Computed values

With HSE06@PBE, we obtain for the (111) surface of antifluorite Mg2Ge in Fm-3m (7.4 Å film) an ionization potential of 3.6 eV.
Calculations on the InGaNAs (11$\bar{2}$0) surface in R3m, No. 160 (7.4 Å thick film) with DFT (PBE) yield an ionization potential of 5.0 eV.
Calculations on the CuPt-ordered InAlP$_{2}$ (11$\bar{2}$0) surface in R3m, No. 160 (6.1 Å thick film) with DFT (PBE) yield an ionization potential of 5.4 eV.
Calculations on the rock-salt ScP (110) surface in Fm$\bar{3}$m, No. 225 (3.7 Å thick film) with DFT (PBEsol) yield an ionization potential of 4.7 eV.
With r2SCAN meta-GGA, we obtain for the (001) surface of CaMoO4 in I41/a (8.3 Å film) an ionization potential of 7.8 eV.
With revPBE+D3(BJ), we obtain for the wurtzite GeC (10$\bar{1}$0) surface (H-terminated 8.4 Å slab) an ionization potential of 4.4 eV.
With rVV10, we obtain for a sheet of Ag4BrClI2 in I4mm (1 layer) (remark: doubtful) an ionization potential of 6.4 eV.
Calculations on a 2D sheet of ThTe$_{3}$ in P2$_{1}$/m, No. 11 (thickness 1 layer) with HSE06 hybrid DFT yield an ionization potential of 6.0 eV.
With HSE06@PBE, we obtain for Al₂GaInN₄(11-20) surface in P3m1 (8.1 Å film) an ionization potential of 6.2 eV.
Calculations on the (0001) surface of corundum-type In2O3 in R-3c (4.8 Å film) with HSE06@PBE yield an ionization potential of 6.7 eV. When In2O3 (Ia-3) is measured, the ionisation energy is 8.15 eV.
Calculations on the FeAlF$_{5}$ (100) surface in Immm, No. 71 (5.4 Å thick film) with DFT (PBE) yield an ionization potential of 4.5 eV.
Calculations on the rock-salt CaSe (110) surface in Fm$\bar{3}$m, No. 225 (6.2 Å thick film) with DFT (PBEsol) yield an ionization potential of 4.0 eV.
With DFT (PBEsol), we obtain for the In$_{2}$Ga$_{2}$P$_{3}$Bi (010) surface in Cm, No. 8 (10.2 Å thick film) an ionization potential of 4.7 eV.
With DFT (PBEsol), we obtain for the (110) surface of Sn2F3I in Cmcm (4.1 Å film) an ionization potential of 5.7 eV.
With DFT-LDA, we obtain for the monoclinic NaOH (110) surface (9.4 Å thick film) an ionization potential of 4.5 eV.
With DFT (PBE), we obtain for the TiO$_{2}$-II (100) surface in Pbcn, No. 60 (11.3 Å thick film) an ionization potential of 7.7 eV. When TiO2 (anatase, I41/amd) is measured, the ionisation energy is 7.3 eV (valence band maximum relative to vacuum).
With r2SCAN meta-GGA, we obtain for the Ga$_{2}$NAs (11$\bar{2}$0) surface in R3m, No. 160 (5.4 Å thick film) an ionization potential of 5.2 eV.
Calculations on a 2D sheet of 2H β-GaSe (4-layer-thick film) with PBE+D3 yield an ionization potential of 5.2 eV. In the lab, GaSe (P-6m2) shows an ionisation energy of 5.4 eV (ultraviolet photoemission in ultrahigh vacuum).
With DFT-LDA, we obtain for the ScZnAlO$_{4}$ (11$\bar{2}$0) surface in R3m, No. 160 (4.9 Å thick film) an ionization potential of 6.1 eV.
Calculations on the TlAlPAs (010) surface in Pm, No. 6 (6.2 Å thick film) with DFT-LDA yield an ionization potential of 5.3 eV.
With PBEsol+D3(BJ), we obtain for the AlSb (110) surface (4.4 Å thick film) an ionization potential of 5.2 eV. In experiments on it, the ionisation energy is 5.22 eV ((110) face).
Calculations on a (0001)-oriented surface of corundum (Al$_{2}$O$_{3}$) (4.4 Å thick film) with PBE0@PBE yield an ionization potential of 7.3 eV.
With HSE06 hybrid DFT, we obtain for a sheet of BN in P-6m2 (4 layers) (remark: doubtful) an ionization potential of 6.6 eV.
Calculations on the h-BN-type MgO (0001) surface (12.7 Å thick film) with DFT (PBEsol) yield an ionization potential of 5.6 eV. When MgO (Fm-3m) is measured, the ionisation energy is 9.1 eV (UPS).
With DFT (PBEsol), we obtain for the (010) surface of GeSc2SeTe3 in Imm2 (8.6 Å film) an ionization potential of 4.3 eV.
Calculations on a 2D sheet of WMoS$_{4}$ in Pmma, No. 51 (2-layer-thick film) with DFT-LDA yield an ionization potential of 5.6 eV.
Calculations on the In$_{5}$PAs$_{4}$ (11$\bar{2}$0) surface in R3m, No. 160 (4.3 Å thick film) with DFT (PBEsol) yield an ionization potential of 5.2 eV.
With HSEsol, we obtain for the Sc$_{2}$GaAlN$_{4}$ (11$\bar{2}$0) surface in P3m1, No. 156 (8.3 Å thick film) an ionization potential of 5.1 eV.
With DFT (PBE), we obtain for the GaAlAsSb (11$\bar{2}$0) surface in P3m1, No. 156 (6.2 Å thick film) an ionization potential of 5.0 eV.
With HSE06@PBE, we obtain for the InGa$_{5}$N$_{6}$ (10$\bar{1}$0) surface in P31m, No. 157 (14.6 Å thick film) an ionization potential of 6.8 eV.
Calculations on a 2D sheet of HfZrS$_{4}$ in P2/m, No. 10 (2-layer-thick film) with PBE+D3(BJ) yield an ionization potential of 6.4 eV.
With rev-vdW-DF2, we obtain for a 2D sheet of orthorhombic GeS (4-layer-thick film) an ionization potential of 5.1 eV. In experiments on GeS (orthorhombic (GeS-type, Pnma)), the ionisation energy is 5.7 eV (photoemission).